Computed values

When K2CdO2 (space group I4/mmm) is calculated with DD-RSH-CAM, the calculated bandgap energy is 4.77 eV.
We ran hybrid DFT (HSE06) on Sn3PO4F3 (space group P1) (in the Ge3PO4F3 lattice) and found that its calculated bandgap energy is 4.55 eV. Experimentally, Sn3PO4F3 (R3) has an optical gap of 4.31 eV (at room temperature, by diffuse reflectance, on a powder).
When Ga2Al5P4Bi3 (space group R3m) is calculated with PET-OMat-S (machine-learned potential), the ΔEf is -0.17 eV/atom.
We ran hybrid DFT (HSE06) on BeCdGe2As4 (space group I-4) and found that its ΔEf is -0.17 eV/atom.
We ran TASK on AgBi2PO6 (space group P2/m) and found that its hole effective mass (harmonic mean over directions) is 1.610 m0.
When Sr6ZrSe8 (space group Fm-3m) is calculated with DFT-PBEsol (remark: without LO-TO splitting), the highest optical phonon frequency at Γ is 189 cm-1.
When Ag2CdSiS4 (space group I-42m) is calculated with PET-OMat-S (machine-learned potential) (remark: without LO-TO splitting), the highest optical phonon frequency at Γ is 481 cm-1.
We ran DFT-PBEsol on ScTaO4 (space group C2/c) and found that its mean atomic volume is 10.9 Å^3/atom.
When SrCu2O2 (space group I41/amd) (uniaxially strained by -2% along [001]) is calculated with PET-OMat-S (machine-learned potential), the mean atomic volume is 15.0 Å^3/atom.
We ran MACE-MPA-0 (machine-learned potential) on InGa2AlO6 (space group R-3) (+0.75% biaxial strain in the (0001) plane) and found that its E_strain is 1.699 meV per atom and its average in-plane stress (tensile positive) is 3.318 GPa.
We ran PET-OMat-S (machine-learned potential) on Sr2BN2Cl (space group R-3m) and found that its ΔEf is -1.58 eV/atom.
We ran PBEsol+D3(BJ) on SrCdO2 (space group R-3m) and found that its calculated bandgap energy is 1.64 eV.
We ran DFT-PBEsol on Sr2PdO4 (space group Cmmm) (remark: doubtful) and found that its ε(0) is 11.8.
When FrScSe2 (space group R-3m) is calculated with DFT-PBEsol, the bulk modulus B is 42 GPa.
When HfTiMoCu (space group P4mm) (in the HfTiMoPd lattice) is calculated with WC, the density of states within about 0.2 eV of the Fermi energy is 0.955 states/eV per atom and the Fermi velocity averaged over the Fermi surface is 3.403 10⁵ m/s.
We ran DFT-PBEsol on MgRhPdGa (space group F-43m) and found that its bulk modulus B is 157 GPa.
We ran DFT (r2SCAN) on wurtzite GaP (space group P63mc) (at 2 GPa) and found that its calculated direct gap Eg,dir is 1.805 eV. Experimentally, GaP (P63mc) has a band gap of 2.19 eV (nanostructure, film, 10 K, photoluminescence excitation).
When Rb2Ca2AsSb (space group P4mm) is calculated with hybrid DFT (HSE06), the calculated direct gap Eg,dir is 2.066 eV.
When HfGeO4 (space group I41/a) (+2.4% uniaxial strain along [100], other dimensions held) is calculated with TASK, the calculated direct gap Eg,dir is 5.676 eV.
When AgAuN4Te2 (space group P-1) is calculated with rVV10 (remark: doubtful: the cell and its end members may not have kept one structure), the mixing energy relative to AuN2Te and AgN2Te in the P-1 structure is 14.67 meV per atom.
When MnFe2Ni (space group I4/mmm) (+1% biaxial strain parallel to (001)) is calculated with DFT (r2SCAN) (remark: doubtful: it relaxed to a cell whose proportions differ from the given one's by over 8%), the mean atomic volume is 12.2 Å^3/atom.
When Ti5Ir (space group Cmmm) is calculated with HISS, the lowest zone-center optical phonon frequency (negative if imaginary) is 78.75 cm-1.
We ran PET-OMAD-S (machine-learned potential) on IrBiS (space group Pca21) and found that its lowest zone-center optical phonon frequency (negative if imaginary) is 87.17 cm-1, its mean κ_lat (T = 300 K) is 16.73 W m⁻¹ K⁻¹ and its lattice thermal conductivity (κxx + κyy + κzz)/3 at 300 K with one isotope per element is 16.87 W m⁻¹ K⁻¹.
When LuScS2O6ClF (space group Pm) is calculated with DFT (r2SCAN), the average distance d_avg from Sc to the 6 nearest atoms is 2.235 Å and the average distance d_avg from Lu to the 6 nearest atoms is 2.224 Å.
When KSr2O6I (space group R-3) is calculated with DFT-PBEsol, the average electron effective mass is 0.60 m0.
We ran optB88-vdW on Cd2HgZnSeS3 (space group Pmm2) (remark: doubtful: it includes the strain energy of another functional's geometry) and found that its mixing energy relative to Cd2HgZnSe4 and Cd2HgZnS4 in the Pmm2 structure is 6.319 meV per atom.
When Mg2ScSn (space group P4/mmm) (at 6 GPa) is calculated with PET-OMAD-S (machine-learned potential), the mean atomic volume is 19.3 Å^3/atom.
When α-tin(II) sulfide (-1.5% biaxial strain parallel to (001)) is calculated with hybrid DFT (HSE06), the calculated bandgap energy is 1.25 eV. Experimentally, unstrained SnS (Pnma) has a band gap of 1.06 eV (single crystal, XPS and inverse photoemission).
When ω-niobium metal is calculated with DFT (r2SCAN), the density of states within about 0.2 eV of the Fermi energy is 0.943 states/eV per atom and the Fermi velocity averaged over the Fermi surface is 4.706 10⁵ m/s.
When titanium tritelluride (TiTe3) (space group P4/mmm) is calculated with hybrid DFT (HSE06), the density of states within about 0.2 eV of the Fermi energy is 0.291 states/eV per atom, the spin polarisation of the electronic states near the Fermi level is 26.05 %, the elastic stiffness c11 is 80.27 GPa, the elastic stiffness c12 is 79.95 GPa, the elastic stiffness c13 is 11.61 GPa and the elastic stiffness c33 is 114.8 GPa.
When Ba2SrO3 (space group P-3m1) is calculated with PET-MAD-S 1.6+D3(BJ) (machine-learned potential), the elastic stiffness c44 is 49.90 GPa, the Voigt-Reuss-Hill Poisson ratio ν_VRH is 0.257, the longitudinal sound speed in the polycrystalline material is 4.935 km s⁻¹, the isotropic aggregate VS is 2.821 km s⁻¹ and the θD from elastic constants is 346.1 K.
We ran DFT (r2SCAN) on SrMg2H6 (space group P4/mmm) (remark: without LO-TO splitting) and found that its highest optical phonon frequency at Γ is 1784 cm-1.